Computed values

Q: What does PET-OMAD-S (machine-learned potential) give for Co2WAl (space group P4/mmm, no. 123)?
A: The volume is 12 Å³ per atom.

Task: estimate the PBEsol result for Zr2Al (space group P-62m, no. 189).
Answer: volume 20 Å³ per atom

Task: estimate the r²SCAN result for Nb2CoRh5 (space group I4/mmm, no. 139).
Answer: volume 14 Å³ per atom

Task: estimate the HISS result for HfTa3Pd2Sb6 (space group Fmm2, no. 42).
Answer: volume 20 Å³ per atom

Q: What does Tersoff (force field) give for GeSi5 (space group Imm2) (+2% uniaxial strain along [001])?
A: The volume is 21 Å³ per atom.

In experiments on BAs (F-43m), the volume is 13.63 Å³/atom (diffraction).
Q: What does HSE06 give for cubic boron monoarsenide (space group F-43m, no. 216)?
A: The volume is 14 Å³ per atom.

Q: What does WC give for BiInSb2S6 (space group Imm2, no. 44) (remark: doubtful: it relaxed to a cell whose proportions differ from the given one's by over 8%)?
A: The volume is 23 Å³ per atom.

Q: What does r²SCAN give for LiAg2NbSeS3 (space group Cm, no. 8)?
A: The volume is 28 Å³ per atom.

Task: estimate the r²SCAN result for Li5PS (space group P4/mmm, no. 123) (+0.8% uniaxial strain along [001]).
Answer: volume 14 Å³ per atom

When unstrained BN (P63/mmc) is measured, the volume is 9.04 Å³/atom (diffraction).
Q: What does LDA give for h-boron nitride (space group P63/mmc, no. 194) (+0.5% uniaxial strain along [11-20])?
A: The volume is 9 Å³ per atom.

Q: What does HSE06 give for ZnSeF (space group C2)?
A: The volume is 23 Å³ per atom.

Q: What does HSE06 give for Ga2Se2S (space group Cm)?
A: The volume is 27 Å³ per atom.